First-principles data

compound, symmetry, system, functional, remark, result, expt.
monoclinic ordered CoGe0.5Si0.5, #4, +1.2% [001] uniaxial strain, PET-MAD-S 1.6+D3(BJ) (machine-learned potential), -, lowest zone-center optical phonon frequency (negative if imaginary) 121.7 1/cm, -
hexagonal ZrN, #194, -, DFT-PBEsol, without LO-TO splitting, top zone-centre optical mode 640 1/cm, -
CdMn3Te4, P-3m1, -, MACE-MPA-0 (machine-learned potential), -, G_H 14.17 GPa; Young's modulus E in the Hill approximation 38.27 GPa; elastic constant C11 65.09 GPa; elastic constant C12 36.95 GPa; elastic constant C13 31.62 GPa; elastic constant C33 54.64 GPa, -
Li2AgCl3, Immm, +1.6% biaxial strain in the (100) plane, DFT-PBEsol, -, low-frequency dielectric constant 31, -
hexagonal ZnIn2SnO6, #187, -, HSEsol, -, computed E_g^dir 0.173 eV, -
tetragonal KLaRu2S6, #123, -, MACE-MPA-0 (machine-learned potential), without LO-TO splitting, top zone-centre optical mode 499 1/cm, -
trigonal PdMoTe4, #164, under 1.5 GPa, rev-vdW-DF2, -, V/N 25 A^3/atom, -
rhombohedral Au2In3Bi, #160, -, PW91, -, density of states within about 0.2 eV of the Fermi energy 0.390 states/eV per atom, -
Ge2MoCrTe6, -, "two-dimensional crystal, in-plane ε_xx = ε_yy = -1%", DFT-PBE, -, mean nearest-neighbour (NN) spacing 2.621 Å; thickness between the outermost atoms 3.539 Å; minimum distance from Ge to its nearest neighbors 2.417 Å; maximum distance from Ge to its first-shell neighbors 2.625 Å, -
trigonal Ge2Sb2Te5, -, under 4.5 GPa, DFT (LDA), -, V/N 26 A^3/atom, -
BaCoAlF7, C2/c, -, DFT (r2SCAN), -, maximum site-projected spin moment 2.750 μ_B, -
cubic CuIn, #221, -, DFT (LDA), doubtful: it includes the strain energy of another functional's geometry, energy relative to the P4/mmm phase 9.43 meV atom⁻¹, -
rhombohedral GeBiSbS4, #160, -, rVV10, -, unit-cell edge length a 3.972 Å; c 38.21 Å; D_calc 5.074 g/cm3; mean nearest-neighbour (NN) spacing 2.720 Å, -
Cs6CoZnCl10, I-42m, at 4.5 GPa, DFT-PBEsol, -, ΔV/V -17.44 %, -
WO2Te, P4/mmm, -, PET-OMat-S (machine-learned potential), -, elastic constant C44 24.15 GPa, -
rhombohedral ordered InAl0.5Ga0.5O3, #146, -, DFT-PBEsol, -, formation enthalpy -2.0 eV/atom, -
orthorhombic ordered Zr0.25Ti0.75O2, #71, biaxially strained by -1% in the (001) plane, DFT (r2SCAN), -, maximum distance from Zr to its first-shell neighbors 2.074 Å; lattice strain perpendicular to the (001) planes 0.342 %, -
tetragonal MnFeNi2, #119, "(001) biaxial strain, ε_∥ = +3.6%, ε_⊥ = 0", DFT-PBE, not the ground state; doubtful, density of states within about 0.2 eV of the Fermi energy 0.716 states/eV per atom; spin polarisation near the Fermi level -25.10 %, -
LiNbO3-type ZnSnO3, -, -, DFT-PBEsol, -, energy relative to the R32 phase -23.26 meV atom⁻¹, -
MnP-type MnAs, #62, -, PET-OMat-S (machine-learned potential), not the ground state, V/N 14 A^3/atom, volume 16.73 Å³/atom (diffraction)
tetragonal MgSnO2, #99, -, PBE+D3(BJ), -, V/N 17 A^3/atom, -
ScTa, P4/mmm, -, MACE-MPA-0 (machine-learned potential), -, formation enthalpy 0.2 eV/atom, -
tetragonal ordered Ge2.5Si0.5N4, #82, -, PET-MAD-S 1.6 (machine-learned potential), -, compression modulus 220 GPa, -
monoclinic PdNi3Ge2Si2, #6, -, SevenNet-0 (machine-learned potential), -, formation enthalpy -0.4 eV/atom, -